Computed values

vdW-DF2 predicts that SrRuTeO₆ (space group P312, #149) (pressure: 5 GPa) (remark: without LO-TO splitting) has a top zone-centre optical mode of 639 cm⁻¹.
GGA-PBEsol gives rock-salt ZrN (space group Fm-3m) an electron-phonon resistivity at 300 K of 11.2 μΩ cm. In experiments on it, the resistivity is 13.6 μΩ cm (NaCl type, 298 K).
GGA-PBEsol predicts that Au₂Al₂Se₃Te (space group C2, #5) (pressure: 2 GPa) (remark: doubtful: it relaxed to a cell whose proportions differ from the given one's by over 8%) has a V/N of 23.0 Å³ per atom.
r²SCAN predicts that KTl₂TaSe₄ (space group I4̄2m, #121) has a hole effective mass (harmonic mean over directions) of 0.596 mₑ.
GGA-PBEsol predicts that CaMgO₂ (space group P4/nmm, #129) has a V/N of 12.6 Å³ per atom.
PET-OMAD-S (machine-learned potential) gives TiCuB (space group Cmcm, #63) a V/N of 10.6 Å³ per atom.
MACE-MPA-0 (machine-learned potential) predicts that PNS (space group I2₁2₁2₁, #24) has a V/N of 17.9 Å³ per atom.
MS-PBEl gives Hf4NiSi (space group I422) an electronic density of states near the Fermi level (within about 0.2 eV) of 1.099 states/eV per atom.
HSE gives Ir₅Pt₃ (space group P4/mmm, #123) (pressure: 7.5 GPa) an electronic density of states near the Fermi level (within about 0.2 eV) of 0.940 states/eV per atom.
DFT-LDA predicts that In₂CrN₃ (space group C2/m, #12) has a highest spin moment of any atom of 2.764 μ_B.
DFT-LDA gives Au5Cd (space group P-62m) a V/N of 17.0 Å³ per atom.
SevenNet-0 (machine-learned potential) predicts that ScNbO₄ (space group C2/c, #15) (remark: without LO-TO splitting) has a top zone-centre optical mode of 771 cm⁻¹.
GGA-PBEsol gives Ta₂CrIr (space group P4/mmm, #123) (biaxial ε∥ = -2.4%, (001) plane) a V/N of 14.9 Å³ per atom.
GGA-PBEsol predicts that Mg2CdHgTe4 (space group P3m1) (+1% biaxial strain in the (0001) plane) has a strain energy per atom of 1.402 meV/atom and a mean in-plane stress σ∥ (positive = tensile) of 0.659 GPa.
r²SCAN predicts that SrCaMgAs₂ (space group Cmc2₁, #36) has a computed VBM–CBM gap of 1.37 eV.
LDA (VWN)+SOC predicts that Mg₂Ni₃Si Laves phase has an electronic density of states near the Fermi level (within about 0.2 eV) of 0.388 states/eV per atom.
GGA-PBEsol gives RbMnSe₂ (space group I4̄m2, #119) (remark: without LO-TO splitting) a top zone-centre optical mode of 254 cm⁻¹.
G0W0+BSE predicts that Sn₂HfSiO₆ (space group R3, #146) (biaxial ε∥ = -1%, (0001) plane) (remark: doubtful: the k-points may have missed a band edge, or a crossing of bands) has an Eb (lowest direct exciton) of 0.501 eV.
r2SCAN+SOC predicts that La₄SiGeS₂ (space group I4̄m2, #119) (remark: doubtful: the average over energy may be far from the value at the Fermi level itself, and can even change the other way) has an electronic density of states near the Fermi level (within about 0.2 eV) of 0.240 states/eV per atom.
r2SCAN+rVV10 gives GeClBr (space group C2/m, #12) (pressure: 2 GPa) a V/N of 25.9 Å³ per atom.
GGA-PBEsol gives LiZrRuSb (space group F4̄3m, #216) an electron effective mass of 0.51 mₑ.
r²SCAN predicts that MnFe₂Ga (space group Fm3̄m, #225) (in the unit cell of MnFe₂Si) (remark: doubtful; without LO-TO splitting) has a top zone-centre optical mode of 346 cm⁻¹.
HSE gives L10 VPt (biaxial ε∥ = -1%, (001) plane) a V/N of 13.6 Å³ per atom. When unstrained VPt (P4/mmm) is measured, the volume is 14.08 Å³/atom (diffraction).
GGA-PBEsol gives LaAuSe₂ (space group C2/m, #12) (remark: doubtful) a mean high-frequency relative permittivity of 8.948 and a mean long-wavelength refractive index of 2.991.
r2SCAN50 gives YCrF₆ (space group R3̄, #148) a highest spin moment of any atom of 2.609 μ_B.
PET-OMat-S (machine-learned potential) predicts that Li₂YScSe₂S₂ (space group P2/m, #10) has a ΔHf of -1.73 eV atom⁻¹.
GGA-PBEsol predicts that Mg₆IrPd₂ (space group P3̄m1, #164) has an electron-phonon resistivity at 300 K of 10.0 μΩ cm.
GGA-PBEsol gives Sc₃HfZr₂Ni₆ (space group C2/m, #12) (biaxial ε∥ = -1%, (001) plane) an electronic density of states near the Fermi level (within about 0.4 eV) of 0.879 states/eV per atom, a strain energy per atom of 1.686 meV/atom and a mean in-plane stress σ∥ (positive = tensile) of -1.732 GPa.
SOGGA11 gives Pb6SiO8 (space group F-43m) a mean high-frequency relative permittivity of 5.071, a mean long-wavelength refractive index of 2.252 and a linear birefringence (e-ray index minus o-ray index) of 0.000.
GGA-PBEsol predicts that Pt₃Hg₂ (space group P3̄m1, #164) has a K0 of 191 GPa.
GGA-PBEsol gives Hg3ZnTe4 (space group Pm) (-3.6% uniaxial strain along [100], other dimensions held) (remark: without LO-TO splitting) a top zone-centre optical mode of 186 cm⁻¹.
PET-OMat-S (machine-learned potential) predicts that YCo2B2 (space group I4/mmm) has a V/N of 11.9 Å³ per atom. Experiment gives it a volume of 11.84 Å³/atom (diffraction).